Simulation summary

formula & space group & case & observed & method & atomic volume [Å³/atom] \\
\hline
BiBO₃ & R3m & - & BiBO3 (P21/c): volume = 13.07 Å³/atom (diffraction) & r2SCAN+rVV10 & 11.9 \\
Nb2VN3 & P-3m1 & - & - & r²SCAN & 10.2 \\
LaNbSn₂ & Cmcm & - & - & r²SCAN & 26.8 \\
La5YGe4 & I4/mcm & - & - & r²SCAN & 28.8 \\
W₅Ge₃ & I4/mcm & - & - & r²SCAN & 15.1 \\
Fe3InO6 & Pc & - & - & r²SCAN & 10.7 \\
YTi4N5 & P1 & - & - & r²SCAN & 10.8 \\
Mg₄InPSe₄ & P3m1 & - & - & r2SCAN+rVV10 & 25.9 \\
CuCoAuSe3 & P4/nmm & - & - & r2SCAN+rVV10 & 20.9 \\
CrNi₂Ir & P4₂/mmc & - & - & r²SCAN & 12.0 \\
NaMnFeO₃ & P1 & - & - & r2SCAN+U & 13.4 \\
Nb4Ge3 & I222 & - & - & r²SCAN & 16.7 \\
RhInSb2 & C2/c & - & - & r2SCAN+rVV10 & 23.7 \\
CuBe₄N₃ & R3̄m & - & - & r²SCAN & 7.7 \\
CoNi₃Be₄ & Cmmm & - & - & r²SCAN & 8.6 \\
ZnSeF₆ & P3̄1c & - & - & r2SCAN+rVV10 & 13.8 \\
Li2Fe3N3 & Cm & - & - & r²SCAN & 9.9 \\
W₃Pb & Pm3̄n & - & - & r²SCAN & 17.3 \\
Co₃Ni₃C & P3̄m1 & - & - & PBEsol & 9.9 \\
ZnGa₂ZrN₄ & Pmn2₁ & spin-restricted & - & r²SCAN & 12.5 \\
Mn₂Co₂C & P4/mmm & - & - & r²SCAN & 11.2 \\
MnRu₃Si₄ & R3 & - & - & r²SCAN & 12.9 \\
Pt₂CrTiO₆ & P2/m & - & - & r2SCAN+U & 12.0 \\
Ni2MnO6 & P-31m & - & - & r2SCAN+U+rVV10 & 9.9 \\
Ca₃Ag₄Au₃ & Pnma & - & - & r²SCAN & 22.1 \\
NbMn₃Ir₅ & R3 & - & - & r²SCAN & 14.4 \\
Li₇CdMn₆Se₇Br₇ & P3 & - & - & r2SCAN+U+rVV10 & 25.6 \\
BiPtTiO₆ & P2₁2₁2₁ & - & - & HSE06+D3 & 11.7 \\
Ce2CoSe4 & P21 & - & - & r²SCAN & 26.7 \\
CsLi₃TiS₄ & R3m & - & - & HSEsol & 26.1 \\
MoNi₂Si₂ & P2₁/m & - & - & r²SCAN & 12.5 \\
Zn₃AlAs₃ & I4̄m2 & - & - & r2SCAN+rVV10 & 20.8 \\